DFT results

With r2SCAN meta-GGA, we obtain for FeNbTe2 [P3m1] a volume of 25.7 Å³/atom. In the lab, FeNbTe2 (Pmna) shows a volume of 22.38 Å³/atom (diffraction).
Calculations on TeSe5 [C2] with HSE06 hybrid DFT yield a calculated least direct gap of 1.49 eV.
Calculations on Ca2BeO3 [Cmcm] with r2SCAN meta-GGA yield a shear modulus of 61 GPa and a Young's modulus of 157 GPa.
With r²SCAN+rVV10, we obtain for LaSc2NbS6 [Cm] a volume of 23.1 Å³/atom.
Calculations on La2ZnNiS5 [Pnma] with r²SCAN+rVV10 yield a net magnetic moment of 0.00 μB/atom.
With r2SCAN meta-GGA, we obtain for AlOsO4 [P21/c] a shear modulus of 129 GPa and a Young's modulus of 330 GPa.
Calculations on GaTi2SiN5 [C2/c] with r2SCAN meta-GGA yield a density of 4.63 g/cm³ and an energy above competing phases of 94 meV/atom.
With r²SCAN+rVV10, we obtain for BiP2O6F [P-1] a formation energy of -2.28 eV/atom.
Calculations on AlWO5 [P21/c] with r²SCAN+rVV10 yield a density of 6.09 g/cm³, an energy above competing phases of 78 meV/atom, a cohesive energy of 6.23 eV/atom and a states at Fermi level of 0.07 per eV per atom.
Calculations on L21 Mn2TiAl (double counting: fixed, bands: pbesol, kelvin: 600) with PBEsol+DMFT at 600 K with a fixed double counting, paramagnetic yield a paramagnet's gap by DMFT of 0.0 eV, a mass enhancement by DMFT of 3.19, an electronic heat capacity coefficient γ by DMFT, per formula unit of 53.7 mJ/(mol K²), a lasting local moment by DMFT of 1.62 μB and an instantaneous local moment by DMFT of 2.48 μB.
Calculations on CuNiO2 [C2/m] with r²SCAN+U yield a bulk modulus of 178 GPa.
Calculations on CuSnO3 [P-1] with r²SCAN+rVV10 yield a density of 6.67 g/cm³, an energy above competing phases of 123 meV/atom and a cohesive energy of 4.60 eV/atom.
With r²SCAN+rVV10, we obtain for Ti4CO2 [P-3m1] a density of 5.15 g/cm³, an energy above competing phases of 25 meV/atom, a cohesive energy of 6.73 eV/atom and a states at Fermi level of 0.36 per eV per atom.
Calculations on K2NaSb [P63/mmc] with HSEsol yield a calculated band gap of 0.97 eV.
With r2SCAN meta-GGA, we obtain for SrCr3Ga5 [P4/nmm] a volume of 17.9 Å³/atom.
Calculations on NbO2 [I4/mmm] with DFT (PBEsol) yield a density of 3.63 g/cm³, an energy above competing phases of 200 meV/atom and a states at Fermi level of 0.18 per eV per atom. Measurements on NbO2 (I41/a) find a density of 5.9 g/cm³ (single crystal, 293 K).
Calculations on BiBO3 [R3m] with r²SCAN+rVV10 yield a net magnetic moment of 0.00 μB/atom.
With r2SCAN meta-GGA, we obtain for BiNbO4 [Imm2] a bulk modulus of 31 GPa.
With r2SCAN meta-GGA, we obtain for δ-WN a shear modulus of 175 GPa and a Young's modulus of 459 GPa. Experimentally, WN (phase not stated) has a Young's modulus of 390 GPa (single crystal).
With diffusion Monte Carlo on cohesion (with LDA's fixed nodes, against r²SCAN), we obtain for SrAl2SiO3N2 [P212121] a correction by diffusion Monte Carlo to the cohesive energy of 0.00 eV per atom.
Calculations on ZnZrN [Pmma] with r2SCAN meta-GGA yield a volume of 12.8 Å³/atom.
With r2SCAN meta-GGA, we obtain for CuGeC [P3] a formation energy of 0.07 eV/atom.
With r2SCAN meta-GGA, we obtain for MnFe3N4 [I-42m] a volume of 10.9 Å³/atom.
Calculations on Cr2Se2S [Pna21] with HSE06 hybrid DFT yield a calculated least direct gap of 0.87 eV.